DFT results

compound; space group; case; functional; result; observed
Fe2MnPd; #225; P = 10 GPa; vdW-DF-cx; net spin moment 1.81 μB/atom; -
VMoCl6; #148; -; DFT (PBEsol); formation energy from the elements -1.04 eV per atom; -
Mn2Au3; #139; (001) biaxial strain, ε = +3%; MACE-MPA-0 (machine-learned potential); "strain energy 8.506 meV/atom; average in-plane stress (σxx + σyy)/2 (tensile > 0) 2.883 GPa"; -
Mn2SnPb3; #42; -; v2-sregTM; "near-Fermi-level density of states (DOS, window half-width ≈ 0.2 eV) 0.714 states/eV per atom; electron spin polarization in an energy window around EF -14.84 %; maximum local spin moment 3.094 Bohr magnetons"; -
HgBr (mercury monobromide); #139; -; rev-vdW-DF2; volume per atom 30.9 A^3/atom; volume 30.00 Å³/atom (diffraction)
ZnMgSe2; #26; -; hybrid DFT (HSE06); "D_calc 4.161 g cm⁻³; avg. NN distance rNN 2.495 Å; length of lattice vector a 4.114 Å; b-axis lattice constant 7.152 Å; lattice parameter c 6.717 Å; mean Zn-site bond distance (CN = 3) 2.477 Å"; -
Hg2Cd4S3Se3; #156; -; DFT (PBEsol); volume per atom 26.6 A^3/atom; -
NaLiGeTeO6; R3; +2% biaxial strain in the (0001) plane, other dimensions held; DFT (PBEsol); "directionally averaged hole effective mass (harmonic mean) 4.487 m_0; strain energy 8.649 meV/atom; average in-plane stress (σxx + σyy)/2 (tensile > 0) 6.131 GPa"; -